MACE-MPA-0+D3(BJ) (machine-learned potential) predicts that monoclinic In2Ga2TeS5 (Cm) has a volume of 24.0 A^3/atom.

rVV10 predicts that GaGeTe (C2/m) (+0.75% uniaxial strain along [100]) (remark: doubtful: it relaxed to a cell whose proportions differ from the given one's by over 8%) has a volume of 29.3 A^3/atom.

LDA gives kesterite Ag2ZnSnTe4 (+2.25% biaxial strain in the (001) plane) a volume of 31.0 A^3/atom.

r²SCAN gives tetragonal FeRh2In intermetallic (P4/mmm) a volume of 14.9 A^3/atom.

vdW-DF2 predicts that monoclinic antimony sulfobromide (C2/m) (at 2 GPa) has a volume of 28.3 A^3/atom. In experiments on SbSBr (Pnma) at ambient pressure, the volume is 26.75 Å³/atom (diffraction).

r2SCAN+rVV10 predicts that monoclinic MgHg3RhNi intermetallic (C2/m) (at 4 GPa) has a volume of 18.9 A^3/atom.

HSEsol gives monoclinic niobium diphosphide (C2/m) (-0.5% biaxial strain in the (001) plane) a volume of 15.4 A^3/atom.

HSE predicts that cubic RuPdZn2 intermetallic (Fm-3m) has a volume of 13.7 A^3/atom.

HSE06+D3 gives orthorhombic AgHS (Aem2) (-0.75% biaxial strain in the (100) plane) a volume of 19.0 A^3/atom.

GGA-PBEsol predicts that rhombohedral Mg2TiGeSe6 (R3) has a volume of 22.2 A^3/atom.

GGA-PBEsol gives Mg2Cd2S3Te (Cmmm) a volume of 20.7 A^3/atom.

GGA-PBEsol predicts that NbRu3 (R-3m) has a volume of 14.3 A^3/atom.

r²SCAN predicts that ZrNb3Pd4Ga4 (Cm) has a volume of 15.8 A^3/atom.

r²SCAN predicts that La2InGaO6 (R-3) has a volume of 12.9 A^3/atom.

r2SCAN+SOC predicts that ZrNi5 (Cmmm) (-0.8% uniaxial strain along [010]) has a volume of 12.0 A^3/atom.

PET-MAD-S 1.6+D3(BJ) (machine-learned potential) predicts that trigonal CsAgPtF6 (cesium silver platinum fluoride) (P312) has a volume of 21.1 A^3/atom.

HSE predicts that hexagonal Sc4InGaC2 (scandium indium gallium carbide) (P-6m2) has a volume of 17.9 A^3/atom.

GGA-PBEsol gives cubic Ta6AlSi (tantalum aluminum silicide) (Pm-3) a volume of 16.7 A^3/atom.

GGA-PBEsol predicts that HfInSeS (R3m) has a volume of 22.8 A^3/atom.

Stillinger-Weber (force field) gives monoclinic Hg4Se3Te (Cm) a volume of 29.5 A^3/atom.

PET-OMAD-S (machine-learned potential) predicts that monoclinic Ga6AsP2Sb3 (C2/m) has a volume of 20.1 A^3/atom.

GGA-PBEsol predicts that orthorhombic K2Au2SeS3 (Amm2) has a volume of 24.9 A^3/atom.

TM gives tetragonal MoVIr2 intermetallic (P4/mmm) a volume of 14.1 A^3/atom.

LDA predicts that rhombohedral TiSeHI (R3m) has a volume of 17.3 A^3/atom.

HSE gives tetragonal hafnium titanate (I4_1md) (+1.2% uniaxial strain along [001]) a volume of 11.5 A^3/atom.

r²SCAN predicts that LiAg3I4 (I-42m) (+2% biaxial strain in the (001) plane) has a volume of 35.1 A^3/atom.

r2SCAN+SOC predicts that tetragonal Ga4AlN4As (I-4m2) has a volume of 13.0 A^3/atom.

r²SCAN gives cubic PdTl2Br6 (palladium thallium bromide) (Fm-3m) a volume of 30.4 A^3/atom.

rVV10 predicts that tetragonal Ti3Te2 (titanium telluride) (I4/mmm) has a volume of 22.5 A^3/atom.

GGA-PBEsol gives tetragonal lithium aluminum disulfide (I-42d) a volume of 19.6 A^3/atom.

PBEsol+D3 predicts that monoclinic NaSr2LaTe4 (sodium strontium lanthanum telluride) (P2/m) has a volume of 33.7 A^3/atom.

GGA-PBEsol predicts that tetragonal Cd2SnSiAs4 (I-42m) (+1.2% uniaxial strain along [100]) has a volume of 25.8 A^3/atom.